Simulation summary

Within PBE+D3(BJ), triclinic As2S3 (space group P-1, no. 2) is found to have an atomic volume of 23.6 Å3/atom. Measurements on it find a volume of 24.42 Å³/atom (diffraction). Mg2Y Laves phase was studied in PBEsol, where its N(E) within ~0.4 eV of EF equals 1.106 states/eV per atom.